{"formula": "BaCaC2O6", "sg": "P21/m", "case": "(010) surface, 5.2 Å film", "xc": "PBEsol", "electron affinity [eV]": 2.15}
{"formula": "LiSrP", "sg": "P63/mmc", "xc": "rVV10", "theoretical minimum direct band gap [eV]": 1.453}
{"formula": "RuPtO4", "sg": "P21/c", "case": "(010) surface, 9.0 Å film", "xc": "LDA", "remark": "doubtful: it includes the strain energy of another functional's geometry", "specific surface energy [J/m^2]": 2.06}
{"formula": "ordered Sn0.25Si0.75", "sg": "#12", "xc": "LDA", "mean density of states in a window of roughly ±0.4 eV centred on EF [states/eV per atom]": 0.194}
{"formula": "HfZr2STe5", "sg": "#8", "case": "two-dimensional (2D) nanosheet, 1 layer", "xc": "LDA", "mean density of states in a window of roughly ±0.2 eV centred on EF [states/eV per atom]": 0.250}
{"formula": "Ga6AlP2As5", "sg": "#8", "case": "point defect Si_Ga (site 6 of 6), 1 in 12", "xc": "HSE06", "theoretical max. energy gap near EF [eV]": 1.653, "theoretical gap between the highest occupied and lowest unoccupied levels [eV]": 0.000}
{"formula": "TaTi7Si7Ge", "sg": "#6", "case": "neutral point defect V_Si (site 3 of 7), 32-atom cell", "xc": "HSE06", "mean density of states in a window of roughly ±0.4 eV centred on EF [states/eV per atom]": 0.456}
{"formula": "Zn7Al", "sg": "#225", "case": "neutral point defect V_Al, 32-atom cell", "xc": "HSE06", "remark": "doubtful", "mean density of states in a window of roughly ±0.4 eV centred on EF [states/eV per atom]": 0.287}
{"formula": "Ta12Cr(10-11) surface", "sg": "#166", "case": "13.8 Å film", "xc": "rMS-RPBEl", "work function Φ [eV]": 3.95}
{"formula": "cubic Laves phase TiCr2", "case": "point defect Sn_Ti, 1 in 8", "xc": "HSE06", "substitution energy [eV]": 0.42}
{"formula": "V4GaC3", "sg": "#194", "case": "point defect B_C (site 1 of 2), 16.7% B", "xc": "r²SCAN", "a [Å]": 2.924, "lattice parameter c [Å]": 22.53, "average bond length at the dopant site (6 nearest neighbors) [Å]": 2.120, "volumetric strain based on volume per atom [%]": 0.879}
{"formula": "D022 TaPd3", "case": "point defect Lu_Pd (site 1 of 2), 1 in 27", "xc": "HSE06", "mean density of states in a window of roughly ±0.4 eV centred on EF [states/eV per atom]": 0.341}
{"formula": "TiSnPt2Se8", "sg": "#156", "case": "point defect Al_Sn, 1 in 4", "xc": "HSE06+D3(BJ)", "mean density of states in a window of roughly ±0.4 eV centred on EF [states/eV per atom]": 0.133}
{"formula": "VHf2TaC4", "sg": "R-3m", "xc": "r²SCAN", "a [Å]": 3.171, "lattice parameter c [Å]": 30.88}
{"formula": "δ-Al3Ni2(11-20) surface", "case": "8.0 Å film", "xc": "r²SCAN", "specific surface energy [J/m^2]": 1.88}
{"formula": "HgZnSe2", "sg": "Pna21", "case": "(100) surface, 10.7 Å film", "xc": "HSE06", "theoretical E_gap [eV]": 1.67}
{"formula": "Ta2W3Mo2", "sg": "#12", "case": "neutral point defect Ta_W (14-fold site), 28-atom cell, from the pure elements", "xc": "AM05", "remark": "doubtful: it includes the strain energy of another functional's geometry", "E_form [eV]": -0.21}
{"formula": "α-PbO2-type GeO2", "sg": "#60", "case": "point defect Cu_Ge, 1 in 8", "xc": "HISS", "theoretical max. energy gap near EF [eV]": 2.991, "theoretical gap between the highest occupied and lowest unoccupied levels [eV]": 1.425, "total spin magnetic moment of the cell [μ_B]": 1, "highest spin moment of any atom [μ_B]": 0.563, "measured": "undoped GeO2 (rutile, P42/mnm): band gap 4.6 eV (single crystal, spectroscopic ellipsometry)"}
{"formula": "Cs2Ag2HfSe4", "sg": "C222", "xc": "N12-SX", "theoretical max. energy gap near EF [eV]": 2.675, "theoretical gap between the highest occupied and lowest unoccupied levels [eV]": 2.675}
{"formula": "Y2Ni3(110) surface", "sg": "#64", "case": "8.8 Å film", "xc": "MS0", "mean density of states in a window of roughly ±0.2 eV centred on EF [states/eV per atom]": 0.790}
{"formula": "WRu3Si2(110) surface", "sg": "#123", "case": "8.1 Å film", "xc": "r2SCAN+SOC", "remark": "doubtful", "mean density of states in a window of roughly ±0.2 eV centred on EF [states/eV per atom]": 0.465}
{"formula": "Ta2Mo2C3", "sg": "#12", "xc": "r²SCAN", "cell volume per atom [Å³ per atom]": 11.9}
{"formula": "In3Ga2ScN6", "sg": "#25", "xc": "r²SCAN", "electron effective mass m* [m_e]": 0.16}
{"formula": "Nb5Se4", "sg": "#87", "case": "point defect Pt_Nb (12-fold site), 6.67% Pt", "xc": "r2SCAN+D3(BJ)-ATM", "mean density of states in a window of roughly ±0.4 eV centred on EF [states/eV per atom]": 0.499}
{"formula": "BaSr4SnS6", "sg": "#12", "xc": "SOGGA", "cell volume per atom [Å³ per atom]": 26.9}
{"formula": "FeC6N6H8O2", "sg": "#12", "case": "point defect S_O, 1 in 4", "xc": "HISS", "theoretical gap between the highest occupied and lowest unoccupied levels [eV]": 4.474, "total spin magnetic moment of the cell [μ_B]": 8, "highest spin moment of any atom [μ_B]": 3.650}
{"formula": "LuFeNO", "sg": "#123", "xc": "PBEsol+DMFT", "largest local d moment surviving at long times in the paramagnet [μ_B]": 3.815, "largest instantaneous d-shell moment m_inst [μ_B]": 3.845}
{"formula": "Sc2MnRh3(100) surface", "sg": "#65", "case": "4.4 Å film", "xc": "r2SCAN+rVV10", "work function Φ [eV]": 4.16}
{"formula": "La3Pd2Sn4(010) surface", "sg": "#12", "case": "9.4 Å film", "xc": "r²SCAN", "work function Φ [eV]": 3.61}
{"formula": "K2ScRuO6", "sg": "#225", "case": "point defect La_Sc, 1 in 4", "xc": "r²SCAN", "remark": "doubtful", "substitution energy [eV]": 2.12}
{"formula": "Cs3H2F(001) surface", "sg": "#71", "case": "19.6 Å film", "xc": "HISS+SOC", "theoretical minimum direct band gap [eV]": 3.805}
{"formula": "In2AsPS6", "sg": "Imm2", "xc": "LDA", "remark": "doubtful: it includes the strain energy of another functional's geometry", "ΔHf [eV per atom]": -0.16}